First-principles data

Li2TaNbO6 (R3) was studied in GGA-PBEsol, where its max. Γ phonon freq. (computed cell) equals 890.4 1/cm and its LiNbO3–LiTaO3 mixing energy (R3c endmembers as reference) equals 1.799 meV/atom.

The (11-20) surface of InAlPAs (R3m) (10.2 Å film) was studied in GGA-PBEsol, where its E_vac − E_VBM equals 5.24 eV.

The (100) surface of GeSc2S4 (I-4m2) (7.8 Å film) was studied in HSE, where its theoretical energy gap equals 1.39 eV.

TiSnSe4 (P2/m) was studied in GGA-PBEsol, where its mean density of states in a window of roughly ±0.2 eV centred on E_F equals 0.298 states/eV per atom.

Within GGA-PBE, Pb5S4Se (R-3m) (remark: doubtful: it includes the strain energy of another functional's geometry) is found to have a heat of formation of -0.55 eV atom⁻¹.

A tin-for-platinum substitution in HfPtSe4 (P-3m1) (on 1 of 4 sublattice sites) was studied in r2SCAN+rVV10 (remark: doubtful: it includes the strain energy of another functional's geometry), where its substitution energy E_sub equals -0.14 eV.

Within GGA-PBEsol, a phosphorus-for-carbon substitution in NbMo2CN2 (P-6m2) (on 1 of 4 sublattice sites) is found to have a mean density of states in a window of roughly ±0.4 eV centred on E_F of 0.307 states/eV per atom.

MoWN2 (P3m1) was studied in r2SCAN+D3(BJ)-ATM, where its mean density of states in a window of roughly ±0.4 eV centred on E_F equals 0.349 states/eV per atom.

Sn2GeSe6 (P-31m) was studied in PET-OMAD-S+D3(BJ) (machine-learned potential) (remark: doubtful: it relaxed to a cell whose proportions differ from the given one's by over 8%), where its atomic volume equals 22.5 Å³ per atom.

In2GaAlO6 (R3) was studied in GGA-PBEsol, where its conduction-band effective mass equals 0.23 m_e.

Within LDA, CoCuAl2 (010) (Cmmm) (14.0 Å thick film) is found to have a surface energy of 2.24 J/m^2.

Co3Ru (Pm-3m) was studied in r²SCAN (remark: doubtful: it includes the strain energy of another functional's geometry), where its heat of formation equals 0.12 eV atom⁻¹.

Within r2SCAN+rVV10, L10 PdNi (110) (P4/mmm) (11.3 Å thick film) is found to have a vacuum work function of 4.97 eV.

Ru2PtNi (110) (P4mm) (3.8 Å thick film) was studied in GGA-PBE, where its mean density of states in a window of roughly ±0.2 eV centred on E_F equals 1.565 states/eV per atom.

Within HSEsol, the (111) surface plane of Cu2O (copper(I) oxide) (Pn-3m) (7.3 Å thick film) is found to have an E_vac − E_VBM of 5.84 eV. In experiments on the (111) surface of Cu2O (Pn-3m), the ionisation energy is 5.62 eV (cuprite, simple cubic, (111) face, 300 K, photoemission with 6 eV laser light).

Within GGA-PBE, the (110) surface of SnGeSe2 (Cmc21) (4.2 Å film) is found to have an E_vac − E_CBM of 4.18 eV.

Within SevenNet-0 (machine-learned potential), rosiaite-type lead metaantimonate is found to have a G_Hill of 40.37 GPa, a VRH Young's modulus of 104.9 GPa, an elastic stiffness c11 of 196.0 GPa, an elastic stiffness c12 of 93.37 GPa, an elastic stiffness c13 of 50.40 GPa and an elastic stiffness c33 of 89.22 GPa.

beta-lithium aluminide (110) (20.2 Å thick film) was studied in GGA-PBEsol (remark: doubtful: it includes the strain energy of another functional's geometry), where its surface energy equals 0.81 J/m^2.

Within SevenNet-l3i5+D3(BJ) (machine-learned potential), an isolated sheet of WV2MoO10 (P-4) (layer count 1) is found to have a cleaving energy of 0.73 J/m^2.

A neutral carbon vacancy defect in CrCS (Pmn21) (24-atom supercell, elemental reference states) was studied in r²SCAN (remark: doubtful: it includes the strain energy of another functional's geometry), where its formation energy E_f equals -1.21 eV.

W3Au (Fm-3m) was studied in AM05, where its atomic volume equals 16.0 Å³ per atom.

CsTlSnCl6 (F-43m) was studied in LDA, where its bulk modulus B_0 equals 31 GPa.

An isolated sheet of TiSn2Se6 (R-3) (thickness of 2 layers) was studied in GGA-PBE (remark: doubtful), where its mean density of states in a window of roughly ±0.2 eV centred on E_F equals 0.271 states/eV per atom.

Within GGA-PBE, the (100) surface of HfSiO (P4/nmm) (4.9 Å film) is found to have a theoretical energy gap of 0.00 eV.

cubic gallium antimonide (110) (11.0 Å thick film) was studied in HSE, where its E_vac − E_CBM equals 3.86 eV. In experiments on it, the electron affinity is 4.06 eV (single crystal, (110) face, photoelectric threshold minus gap).

Within GGA-PBEsol, an isolated sheet of HfVSe4 (P2/m) (layer count 1) is found to have a mean density of states in a window of roughly ±0.2 eV centred on E_F of 0.423 states/eV per atom, a spin polarization near the Fermi level of 77.12 % and a highest spin moment of any atom of 1.490 μB.

Within r²SCAN, NbWHfTiO8 (Pm) is found to have an atomic volume of 11.5 Å³ per atom.

cubic antiperovskite Ba3NSb (Pm-3m) was studied in MACE-MPA-0+D3(BJ) (machine-learned potential), where its atomic volume equals 32.5 Å³ per atom.

Within MACE-MPA-0 (machine-learned potential), a silicon-for-antimony substitution (site 1 of 2) in GaAl4As3Sb2 (Cm) (on 1 of 6 sublattice sites) is found to have a substitution energy E_sub of 0.71 eV.

A neutral O vacancy (next to 2 Zr) in Pb2ZrTiO6 (Pm) (30-atom cell, from the pure elements) was studied in rSCAN (remark: doubtful: it includes the strain energy of another functional's geometry), where its formation energy E_f equals 5.62 eV.

The (11-20) surface of In2PSb (R3m) (8.9 Å film) was studied in revPBE+D3(BJ), where its E_vac − E_VBM equals 4.76 eV.

Within RPBE, NaAgPdH4 (I-4m2) is found to have a conduction-band effective mass of 0.33 m_e.